Calculated properties

Q: What does r2SCAN+rVV10 give for NaHfSe2 (space group R-3m)?
A: The density ρ is 6.86 g cm⁻³, the energy relative to competing phases is 42 meV/atom, the cohesive energy of the solid is 4.75 eV per atom and the total DOS at the Fermi energy is 0.35 per eV per atom.

Task: estimate the DD-RSH-CAM with spin-orbit coupling result for Tl2AsF5 (space group Fmm2).
Answer: calculated energy band gap 5.53 eV

Q: What does r2SCAN+rVV10 give for Cd2Ca2P2Te (space group R-3m)?
A: The cell volume per atom is 24.7 Å³/atom.

Task: estimate the r²SCAN result for Al12Sr8O21Te2 (space group Cm).
Answer: density ρ 3.37 g cm⁻³, energy relative to competing phases 49 meV/atom and cohesive energy of the solid 5.84 eV per atom

Task: estimate the r²SCAN result for lithium thorium germanide (Li4ThGe2) (space group R-3m) (temperature: 300).
Answer: undoped Seebeck coefficient at room temperature on which both scattering models agree -7 μV K⁻¹

Q: What does r²SCAN give for PbGe3S4 (space group Pm)?
A: The effective hole mass mh* along the direction of largest mass is 3.78 m_e, the splitting between the top two valence bands at the VBM is 0.55 eV, the minimum interband spacing to the next-higher band over near-edge electron states is 0.54 eV, the minimum splitting between the top two valence bands near the VBM is 0.33 eV, the abs(Ec↑ − Ec↓) is 0.00 eV and the depth of the highest opposite-spin valence state below the valence band maximum is 0.00 eV.

Q: What does a calculation of effective masses (r2SCAN on HSE06+D3's structure, without spin-orbit coupling) give for SnAsI (space group R3m)?
A: The minimum eigenvalue of the hole effective-mass tensor is 0.47 m_e, the effective hole mass mh* along the direction of largest mass is 1.69 m_e, the splitting between the top two valence bands at the VBM is 0.00 eV, the minimum interband spacing to the next-higher band over near-edge electron states is 1.33 eV and the minimum splitting between the top two valence bands near the VBM is 0.00 eV.

Q: What does HSE06 give for gallium arsenide (GaAs) (space group P6222)?
A: The calculated energy band gap is 0.11 eV.
When GaAs (F-43m) is measured, the band gap is 1.4 eV (300 K).

Task: estimate the HSE06 result for BeLi2SbH (space group P3m1).
Answer: cell volume per atom 16.2 Å³/atom

Task: estimate the r2SCAN+rVV10 result for sodium tantalum oxide (NaTaO3) (space group R3c).
Answer: ε(0) 93.4
In experiments on NaTaO3 (Pnma), the static permittivity is 113.8 (polycrystal, microwave measurement at 3.52 GHz).

Task: estimate the r2SCAN with spin-orbit coupling result for potassium barium cadmium arsenide (K2BaCdAs2) (space group Pmc21).
Answer: r2SCAN Rashba coefficient αR at the CBM 0.16 eV Å, single-axis share of the spin texture at the conduction band minimum in r²SCAN 88 %, r²SCAN-calculated overall uniaxial share of spin polarisation at the conduction band edge 87 % and ΔE_valley (VBM, r2SCAN) 0.000 meV

Task: estimate the r²SCAN result for lead mercury iodide (PbHgI4) (space group C2/m).
Answer: electron effective mass for density of states calculations 0.41 m_e, electron effective mass in the lightest direction 0.32 m_e, maximum directional electron effective mass 0.62 m_e, CB to CB+1 separation ΔE at the CBM k-point 1.87 eV, hole density-of-states effective mass 1.37 m_e and minimum eigenvalue of the hole effective-mass tensor 0.71 m_e

Task: estimate the r²SCAN result for Nb3Pt4Sn4 (space group Pmm2).
Answer: cell volume per atom 22.0 Å³/atom

Q: What does HSE06 give for PdCs2Cl4F (space group Cmmm)?
A: The calculated minimum vertical gap between the valence and conduction bands is 1.57 eV.

Task: estimate the r²SCAN result for zirconium titanium sulfide (ZrTi2S6) (space group P-31m).
Answer: ε(0) 77.0

Task: estimate the r2SCAN+rVV10 result for tin niobium oxide (SnNb2O6) (space group C2/c).
Answer: density ρ 5.75 g cm⁻³, energy relative to competing phases -31 meV/atom and cohesive energy of the solid 6.43 eV per atom

Q: What does r2SCAN+rVV10 give for potassium hafnium sulfide (KHfS2) (space group R-3m)?
A: The lowest optical phonon frequency ω_opt(Γ) is 117 1/cm and the highest Γ-point phonon frequency without LO–TO splitting is 339 1/cm.

Task: estimate the HSE06 result for lead nickel fluoride (PbNiF8) (space group P-1).
Answer: calculated energy band gap 3.69 eV

Q: What does LDA give for zinc tungsten nitride (Zn3WN4) (space group I-42m)?
A: The net magnetic moment μ is 0.00 μ_B/atom.

Q: What does HSE06 give for PON (space group P32)?
A: The calculated minimum vertical gap between the valence and conduction bands is 7.42 eV.

Task: estimate the HSE06 result for orthorhombic Cu2BaSe2.
Answer: cell volume per atom 22.0 Å³/atom
In experiments on it, the volume is 21.75 Å³/atom (diffraction).

Q: What does PBEsol give for MgCu2-type Pt2Ba?
A: The electron-phonon resistivity at 300 K is 25.5 micro-ohm cm.

Q: What does PBEsol give for lithium platinum hydride (LiPtH2) (space group P4/mmm)?
A: The electrical resistivity due to phonon scattering at room temperature along the least resistive direction is 4.21 micro-ohm cm, the resistivity anisotropy ρ_max/ρ_min is 2.71, the phonon-limited electrical resistivity at 77 K from the Ziman formula is 0.30 micro-ohm cm, the phonon-limited temperature coefficient of resistivity α (300 K) is 0.52 % per K, the Drude transport lifetime τtr at room temperature is 14.6 fs and the ħω_p (PBEsol) is 7.92 eV.

Q: What does r2SCAN, Reuss's bound at 300 K give for Ca2ErGa3 (space group Cmcm)?
A: The r2SCAN Reuss-averaged bulk modulus at room temperature is 45.9 GPa.

Q: What does r2SCAN+D4 give for AsOCl (space group P21/c)?
A: The net magnetic moment μ is 0.00 μ_B/atom.

Q: What does PBEsol give for NbNiP8 (space group P-31c)?
A: The density ρ is 4.47 g cm⁻³ and the total DOS at the Fermi energy is 0.42 per eV per atom.

Q: What does r²SCAN give for strontium tantalum nitride (SrTaN2) (space group R-3m)?
A: The width of the photon-energy range with indefinite permittivity is 0.13 eV, the CIELAB chroma is 15, the lightness in CIE L*a*b* colour space is 55, the CIE a* is 14, the CIELAB yellow-blue coordinate b* is -6 and the lowest principal plasma energy is 4.17 eV.

Task: estimate the r2SCAN+rVV10 result for K3RhO6H6 (space group R-3c).
Answer: density ρ 3.04 g cm⁻³, energy relative to competing phases 6 meV/atom and cohesive energy of the solid 3.81 eV per atom

Task: estimate the a constant relaxation time in r2SCAN with spin-orbit coupling result for lead platinum chloride (PbPtCl6) (space group R-3m).
Answer: thermoelectric power for 10²¹ electrons/cm³ at 600 K assuming a constant relaxation time -105 μV K⁻¹ and thermoelectric power for 10²¹ holes/cm³ at 600 K assuming a constant relaxation time 185 μV K⁻¹

Q: What does r2SCAN+rVV10 give for epsilon-InSe (space group P-6m2)?
A: The conduction-band effective mass is 0.12 m_e.
Measurements on InSe (phase not stated) find an electron mass of 0.143 m_e.

Q: What does HSE06+D3 give for BPS4 (space group I222)?
A: The calculated energy band gap is 3.03 eV.
In the lab, BPS4 (alloy, Ibam) shows a band gap of 3.3 eV (UV-vis-NIR spectroscopy).

Q: What does r2SCAN+rVV10, from the optical spectrum give for mercury iodide (Hg3I) (space group I4/mmm)?
A: The Drude plasma frequency is 2.32 eV.